Calculated properties

Q: What does DFT-r2SCAN give for orthorhombic LaPdSiH (Imm2, #44) (without spin polarization)?
A: The atomic volume is 17.5 Å³ per atom.

Task: estimate the DFT-r2SCAN result for hexagonal hafnium aluminum carbide Hf4AlC3 (P63/mmc, #194).
Answer: atomic volume 14.6 Å³ per atom

Q: What does DFT-HSE06 give for orthorhombic Mg4Te3S (Pmm2, #25)?
A: The atomic volume is 30.6 Å³ per atom.

Task: estimate the DFT-r2SCAN result for orthorhombic Pd-Ga compound Pd2Ga (Pnma, #62).
Answer: atomic volume 14.6 Å³ per atom
When it is measured, the volume is 14.43 Å³/atom (295 K, diffraction).

Task: estimate the r2SCAN+rVV10 result for Ag6OsCl12 (R-3).
Answer: atomic volume 22.8 Å³ per atom

Q: What does DFT-r2SCAN give for cubic Ti-Co-Ni compound TiCo6Ni (Fm-3m, #225)?
A: The atomic volume is 11.2 Å³ per atom.

Task: estimate the r2SCAN+rVV10 result for hexagonal magnesium rhodium phosphide MgRhP (P63/mmc, #194).
Answer: atomic volume 16.4 Å³ per atom

Task: estimate the DFT-r2SCAN result for trigonal Li-In compound Li7In2 (P-3m1, #164).
Answer: atomic volume 18.4 Å³ per atom

Q: What does DFT-PBEsol give for orthorhombic scandium ruthenium telluride Sc7Ru2Te2 (Imm2, #44)?
A: The atomic volume is 21.1 Å³ per atom.

Task: estimate the DFT-r2SCAN result for hexagonal Zr-Ti-Ga compound Zr3Ti2Ga3 (P63/mcm, #193).
Answer: atomic volume 18.7 Å³ per atom
When it is measured, the volume is 18.94 Å³/atom (diffraction).

Task: estimate the DFT-r2SCAN result for triclinic BiNbO4.
Answer: atomic volume 13.8 Å³ per atom
Experiment gives it a volume of 13.55 Å³/atom (diffraction).

Q: What does DFT-r2SCAN give for cubic Pd-Au compound Pd7Au (Fm-3m, #225)?
A: The atomic volume is 15.3 Å³ per atom.

Task: estimate the DFT-HSE06 result for tetragonal magnesium zinc selenide MgZn4Se5 (I-4, #82).
Answer: atomic volume 23.8 Å³ per atom

Task: estimate the DFT-PBEsol result for ZrTaN (P4/nmm).
Answer: atomic volume 14.2 Å³ per atom

Q: What does DFT-PBEsol give for orthorhombic VIr?
A: The atomic volume is 13.4 Å³ per atom.
Measurements on it find a volume of 13.67 Å³/atom (diffraction).

Task: estimate the r2SCAN+rVV10 result for triclinic lutetium zirconium oxide Lu4Zr3O12 (P-1, #2).
Answer: atomic volume 12.7 Å³ per atom